With DFT-r2SCAN, we obtain for LaNi₇O₁₂ (Im-3) a unit-cell edge length a of 7.209 Å, a crystallographic density D_x of 6.574 g/cm³, a mean distance to the closest neighbouring atom of 1.911 Å, a shortest La–X distance (X in the first shell) of 2.599 Å and a maximum first-shell La–neighbour separation r_max of 2.599 Å. With PBEsol+SOC, we obtain for Sn₂CdBi₂ (I4/mmm) an electronic density of states near the Fermi level (within about 0.2 eV) of 0.585 states/eV per atom. Calculations on NiCo₅Ge₃ (P6₃/mcm) (at p = 6 GPa) with PBEsol+SOC yield an electronic density of states near the Fermi level (within about 0.4 eV) of 1.035 states/eV per atom, a largest local magnetic moment (spin contribution) of 0.449 Bohr magnetons and a largest single-atom μ_orb (magnitude) of 0.040 Bohr magnetons. With DFT-HSE06, we obtain for CaYSe2 (P63/mmc) a calculated E_g of 0.00 eV. With DFT-r2SCAN, we obtain for CoTi₂S₄ (C2/m) (at p = 6 GPa) an electronic density of states near the Fermi level (within about 0.2 eV) of 0.552 states/eV per atom. With DFT-r2SCAN, we obtain for BaMg₂P₂O₈ (P-3) ((0001) biaxial strain, ε = -2%) (remark: doubtful) a m_h* (harmonic average over directions) of 8.149 m0. Calculations on Au₂Pd₃NiIn₂ (Amm2) with r²SCAN+rVV10 (remark: doubtful: it includes the strain energy of another functional's geometry) yield an E_f of -0.32 eV/atom. With DFT-PBEsol, we obtain for CaLaRu₄Ge₄ (P4/mmm) an electronic density of states near the Fermi level (within about 0.2 eV) of 0.499 states/eV per atom. With PET-OMAD-S (machine-learned potential), we obtain for Cu₅Zn₄Pb (P4/mmm) a shear modulus (VRH average) of 10.20 GPa, a Hill-averaged Young's modulus of 29.58 GPa, a second-order elastic constant C11 of 112.1 GPa, a second-order elastic constant C12 of 106.8 GPa, a second-order elastic constant C13 of 83.84 GPa and a second-order elastic constant C33 of 125.7 GPa. Calculations on NiCuH₆ (R-3) with DFT (LDA) (remark: doubtful: it includes the strain energy of another functional's geometry) yield an E_f of 0.13 eV/atom. With DFT (LDA), we obtain for YScInN₃ (Imm2) a calculated minimum direct energy gap of 1.437 eV. With G0W0+BSE, we obtain for CH₂Br₂ (C2/c) a ground-state direct-exciton binding energy of 1.700 eV, a lowest optically allowed excitonic transition energy of 6.114 eV and a refractive index at 589 nm including excitonic effects of 1.762. Calculations on CoNi₂Cd (P4/mmm) with DFT-PBEsol yield a B_0 of 169 GPa. With MS-PBEl, we obtain for CoPd₇Pt (Imm2) (AFM, alternating (110) planes) an electronic density of states near the Fermi level (within about 0.4 eV) of 1.145 states/eV per atom and a largest local magnetic moment (spin contribution) of 2.369 Bohr magnetons. Calculations on L21-TiNi₂Al ((001) biaxial strain, ε = -1.6%) with DFT-r2SCAN yield an atomic volume of 12.4 A^3/atom. Calculations on TiPtRu2Si4 (Pm) (on the lattice of TiPtNi2Si4) with DFT-PBEsol yield an electronic density of states near the Fermi level (within about 0.2 eV) of 0.638 states/eV per atom. Calculations on cubic perovskite BaFeO₃ with TPSS yield a magnetic moment of 0.71 Bohr magnetons per atom. As measured, it has a saturation moment per atom of 0.7 μB (cubic perovskite, powder, in a saturating field, magnetisation). With DFT-HSE06, we obtain for CsMg₃CdAs₃ (Pmm2) a calculated E_g of 1.72 eV. Calculations on CuCdZn₅O₇ (R3m) with DFT-PBEsol yield an E_f of -1.24 eV/atom. With DFT-HSE06, we obtain for Ni₅Sn (R32) (AFM, alternating (10-10) planes) a magnetic moment of 0.00 Bohr magnetons per atom. Calculations on L10 NiPd (P4/mmm) with DFT-PBEsol yield a lowest q = 0 optical phonon frequency ν_opt (minus sign if imaginary) of 193.7 cm-1. With GFN1-xTB (tight binding), we obtain for HfTi₄N₅ (Immm) (uniaxially strained by +1% along [010]) an atomic volume of 9.4 A^3/atom. With MS1, we obtain for V2PdAu (P4/mmm) an E_f of -0.25 eV/atom. With r²SCAN+rVV10, we obtain for C₁₀H₂₂Cl₄Se₂Sn (C2/c) (at p = 0.5 GPa) a calculated minimum direct energy gap of 3.294 eV.